Calculated properties

Compound & Symmetry & Theory & Result & measured \\
\hline
Zn$_5$Sb$_2$Br$_4$ & C2 & a fit to the RPA's screening (on r²SCAN's bands) & range-separation parameter μ 1.14 Å⁻¹ & - \\
Ga$_3$Cs & I$\bar{4}$m2 & DFT-r2SCAN & mean atomic volume 26.0 Å³ per atom & volume = 26.96 Å³/atom (diffraction) \\